crystal & space group & case & method & remark & result & experiment \\
\hline
bromine (Br) & C2/m & under an applied pressure of 2 GPa & r²SCAN+D3(BJ) & - & lattice constant a 6.633 Å; lattice constant b 3.840 Å; lattice constant c 5.065 Å; density 4.510 g/cm³; mean distance to the nearest neighbour 2.319 Å; shortest distance from Br to its first shell of neighbours 2.319 Å & Br (solid, Cmce) at ambient pressure: density = 4.1 g/cm³ (solidified) \\
h-boron nitride & P6$_3$/mmc & -1.2% strain applied along the [1$\bar{1}$00] axis & r²SCAN+rVV10 & - & lattice constant a 2.481 Å; lattice constant c 6.525 Å; density 2.353 g/cm³; mean distance to the nearest neighbour 1.431 Å; shortest distance from N to its first shell of neighbours 1.431 Å; longest distance from N to its first shell of neighbours 1.441 Å & unstrained BN (hexagonal layered, AA' stacking, P63/mmc): a = 2.507, c = 6.671 Å (300 K, synchrotron powder XRD); unstrained BN (hexagonal, P63/mmc): density = 2.26 g/cm³ \\
Cu6InSn & P-6m2 & - & DFT (r2SCAN) & - & lattice constant a 5.497 Å; lattice constant c 4.278 Å; density 9.119 g/cm³; mean distance to the nearest neighbour 2.605 Å; shortest distance from Cu to its first shell of neighbours 2.564 Å; longest distance from Cu to its first shell of neighbours 2.933 Å & - \\
Mo2Co5Rh & Amm2 & - & DFT (PBEsol) & - & lattice constant a 4.083 Å; lattice constant b 5.150 Å; lattice constant c 8.828 Å; density 10.55 g/cm³; mean distance to the nearest neighbour 2.486 Å; shortest distance from Mo to its first shell of neighbours 2.465 Å & - \\
FeMn$_3$Hf$_2$ & R$\bar{3}$m & - & DFT (r2SCAN) & - & lattice constant a 4.982 Å; lattice constant c 12.01 Å; density 11.15 g/cm³; mean distance to the nearest neighbour 2.604 Å & - \\
ZnAg$_2$Cl$_4$ & C2 & - & DFT (PBEsol) & - & lattice constant a 7.905 Å; lattice constant b 11.05 Å; lattice constant c 5.592 Å; density 4.065 g/cm³; mean distance to the nearest neighbour 2.348 Å & - \\
beta-beryllium oxide & - & +1% equibiaxial strain in (001) & DFT (PBEsol) & - & lattice constant a 4.660 Å; lattice constant c 2.678 Å; density 2.857 g/cm³; mean distance to the nearest neighbour 1.622 Å; shortest distance from Be to its first shell of neighbours 1.622 Å; longest distance from Be to its first shell of neighbours 1.683 Å & unstrained BeO (β, P42/mnm): a = 4.75, c = 2.74 Å; unstrained BeO (β, tetragonal, P42/mnm): density = 2.69 g/cm³ (theoretical density, high-temperature phase) \\
antiperovskite SnSr$_3$O & Pm$\bar{3}$m & - & DFT (r2SCAN) & - & lattice constant a 5.153 Å; density 4.826 g/cm³; mean distance to the nearest neighbour 2.790 Å & a = 5.138 Å (cubic antiperovskite, X-ray diffraction), density = 4.78 g/cm³ (perovskite type) \\
ordered Si$_{1.5}$Sn$_{0.5}$C & P3m1 & - & DFT (r2SCAN) & - & lattice constant a 3.474 Å; lattice constant c 17.52 Å; density 4.117 g/cm³; mean distance to the nearest neighbour 2.020 Å; shortest distance from C to its first shell of neighbours 1.874 Å; longest distance from C to its first shell of neighbours 2.211 Å & - \\
ordered PbS$_{0.5}$Te$_{0.5}$ & Amm2 & - & r²SCAN+rVV10 & - & lattice constant a 4.533 Å; lattice constant b 4.362 Å; lattice constant c 12.16 Å; density 7.925 g/cm³; mean distance to the nearest neighbour 2.852 Å & - \\
BiIn$_2$S$_4$ & Imma & +4.5% strain applied along the [010] axis & DFT (r2SCAN) & - & lattice constant a 7.819 Å; lattice constant b 8.468 Å; lattice constant c 11.01 Å; density 5.166 g/cm³; mean distance to the nearest neighbour 2.656 Å; shortest distance from S to its first shell of neighbours 2.595 Å & - \\
MgK$_2$GeS$_4$ & I$\bar{4}$2m & - & DFT (PBEsol) & - & lattice constant a 7.633 Å; lattice constant c 6.377 Å; density 2.711 g/cm³; mean distance to the nearest neighbour 2.508 Å & - \\
AlWMo$_4$ & C2/m & - & DFT (r2SCAN) & - & lattice constant a 9.893 Å; lattice constant b 3.145 Å; lattice constant c 6.315 Å; density 10.61 g/cm³; mean distance to the nearest neighbour 2.689 Å; β of the conventional cell 108.8 ° & - \\
WRhCoCu & F-43m & - & DFT (PBEsol) & - & lattice constant a 5.887 Å; density 13.32 g/cm³; mean distance to the nearest neighbour 2.549 Å & - \\
Cu$_3$La$_3$Sb$_4$ & I$\bar{4}$3d & - & DFT (PBEsol) & - & lattice constant a 9.747 Å; density 7.850 g/cm³; mean distance to the nearest neighbour 2.793 Å; shortest distance from Cu to its first shell of neighbours 2.711 Å; longest distance from Cu to its first shell of neighbours 2.984 Å & a = 9.83 Å \\
PbNbNO2 & P4/mmm & at 3 GPa & DFT (r2SCAN) & - & lattice constant a 4.006 Å; lattice constant c 4.112 Å; density 8.711 g/cm³; mean distance to the nearest neighbour 2.179 Å; shortest distance from N to its first shell of neighbours 2.056 Å; longest distance from N to its first shell of neighbours 2.056 Å & - \\
TiAl3-type InPd$_3$ & I4/mmm & - & DFT (r2SCAN) & - & lattice constant a 4.121 Å; lattice constant c 7.530 Å; density 11.27 g/cm³; mean distance to the nearest neighbour 2.791 Å & a = 4.1, c = 7.476 Å \\
Pd$_4$FeV & Cmmm & - & DFT (PBEsol) & doubtful & lattice constant a 3.823 Å; lattice constant b 11.26 Å; lattice constant c 3.834 Å; density 10.71 g/cm³; mean distance to the nearest neighbour 2.608 Å & - \\
Sn$_2$IrMg & Cmcm & - & DFT (r2SCAN) & - & lattice constant a 4.089 Å; lattice constant b 9.838 Å; lattice constant c 8.117 Å; density 9.235 g/cm³; mean distance to the nearest neighbour 2.750 Å & - \\
Ni$_3$Ir$_8$ & C2/m & under an applied pressure of 5 GPa & DFT (r2SCAN) & - & lattice constant a 8.409 Å; lattice constant b 3.720 Å; lattice constant c 9.576 Å; density 19.64 g/cm³; mean distance to the nearest neighbour 2.628 Å; shortest distance from Ir to its first shell of neighbours 2.618 Å & - \\
CmPt$_2$ & Fd$\bar{3}$m & -0.5% strain applied along the [111] axis & DFT (PBEsol) & - & lattice constant a 7.623 Å; density 19.11 g/cm³; mean distance to the nearest neighbour 2.843 Å; shortest distance from Pt to its first shell of neighbours 2.690 Å; longest distance from Pt to its first shell of neighbours 2.701 Å; mean transverse strain 0.136 % & - \\
B2AsP & P-4m2 & - & hybrid DFT (HSE06) & - & lattice constant a 3.283 Å; lattice constant c 13.95 Å; density 4.225 g/cm³; mean distance to the nearest neighbour 2.004 Å & - \\
Ga$_4$InHgSe$_8$ & P$\bar{4}$2m & -0.5% equibiaxial strain in (001) & DFT (r2SCAN) & - & lattice constant a 5.599 Å; lattice constant c 11.88 Å; density 5.465 g/cm³; mean distance to the nearest neighbour 2.487 Å; shortest distance from Se to its first shell of neighbours 2.445 Å; longest distance from Se to its first shell of neighbours 2.679 Å & - \\
Ag$_5$LaSe$_4$ & C2/m & -1.6% equibiaxial strain in (100) & DFT (r2SCAN) & - & lattice constant a 8.809 Å; lattice constant b 14.16 Å; lattice constant c 4.330 Å; density 6.823 g/cm³; mean distance to the nearest neighbour 2.693 Å; shortest distance from La to its first shell of neighbours 3.024 Å & - \\